First-principles data

crystal	space group	system	functional	average volume per atom [A^3/atom]	lab value
rhombohedral Si₅C₄Ge	R3m	at 7.5 GPa	DFT-PBEsol	11.4	-
orthorhombic V₂Mo₂Ge₃Si₅	Amm2	-	DFT-PBEsol	13.5	-
WMoTe4	P-6m2	-	optB88-vdW	27.2	-
orthorhombic MgZnSiO₄	Imma	-	DFT-PBEsol	9.9	-
H2Mg2SiO5	Imm2	+2% biaxial strain in the (001) plane	DFT-PBEsol	11.8	-
orthorhombic TaNi₃Cu₃Ga	Pmmm	-2.4% uniaxial strain along [100]	DFT-PBE	12.6	-
cubic Sr₂FeH₆	Fm3̄m	-	DFT-r2SCAN	11.3	-
orthorhombic MnCoAl₁₂	Amm2	-	DFT-PBE	15.2	-
monoclinic Nb₆CN₅	P2/m	-	revPBE	11.1	-
T′-La₂PdO₄	I4/mmm	at 2 GPa	PET-OMat-S (machine-learned potential)	14.9	La2PdO4 (I4/mmm) at ambient pressure: volume 14.82 Å³/atom (diffraction)
tetragonal Cd₂STe	P4/mmm	-	DFT-PBEsol	23.7	-
trigonal W₄SSe₇	P3m1	-2.4% biaxial strain in the (0001) plane	PBE+D3(BJ)	18.8	-